Computed values

formula  symmetry  system  functional  remark  theoretical min. direct gap [eV]  observed
CaAgSI  R-3m  -  r2SCAN+D3(BJ)  -  2.060  -
Tl₂Ga₃P₃S₃  Pm  -  DD-RSH-CAM  -  1.669  -
8H-SiC  -  at 4 GPa  HSE06  -  3.855  SiC (3C, F-43m) at ambient pressure: smallest direct gap 6.0 eV (298 K)
LiGaH  R-3m  -  HSE06  -  1.084  -
rhombohedral Sb₂Te₃  -  +3.6% shear strain between [11-20] and [0001]  BEEF-vdW  -  0.242  -
BaAgSi₂P₃  P2₁/m  on the lattice of BaCuSi2P3  TASK  -  2.300  -
Li₂LuBiTe₄  P2/m  -  optB88-vdW  -  1.435  -
Au₂SbAsS₄  P1  -  HSE06  -  2.341  -
BeZn₂S₃  P3m1  -  PBEsol  -  2.746  -
Sn₃O₄  P2₁/c  +2% uniaxial strain along [001]  HSE06  -  2.784  -
2H beta-GaSe  -  +0.75% uniaxial strain along [1-100]  rVV10  -  0.309  unstrained GaSe (P63/mmc): smallest direct gap 1.97 eV (powder, diffuse reflectance)
Mg₂Cd₂ZnSe₅  Imm2  on the lattice of Mg2Cd2ZnS5  HSE06  -  2.854  -
CsLi₂AsBr₆  R3̄  -  SCAN0  -  4.848  -
Na₂SiSeO₆  R3  +2.25% biaxial strain in the (11-20) plane  evGW0@r2SCAN  -  6.281  -
SnGeSeTe  P2₁/m  +1% uniaxial strain along [010]  DD-PBE0  doubtful: the step to a band edge, which was taken from another method's bands, may not hold here  0.668  -
CsKNa₂Te₂  P4mm  -  DD-RSH-CAM  -  3.353  -
MgZn₃Se₂Te₂  P3m1  at 6 GPa  MS2  -  1.337  -
Cd5HgZn2S8  P3m1  on the lattice of Cd5HgZn2Se8  PBEsol  -  0.472  -
Mg₂CdZnO₄  P4̄m2  at 4 GPa  SCAN0  -  3.942  -
GaAl₃As₃Sb  Cm  -1.5% biaxial strain in the (100) plane, other dimensions held  r2SCAN  -  1.284  -
SrLi₂GeS₂Se₂  C2  +1% biaxial strain in the (001) plane  RS-DDH  -  3.022  -
InGaAl₂P₄  P4̄m2  -  PBEsol+D3  -  1.566  -
CaSiN₂  I4̄2d  -  LDA  -  4.039  CaSiN2 (Pbca): optical gap 4.5 eV (at an unstated temperature, by diffuse reflectance)
α-PbO  -  -1.5% uniaxial strain along [001]  DD-PBE0  -  3.232  unstrained PbO (P4/nmm): smallest direct gap 2.84 eV (300 K, optical absorption)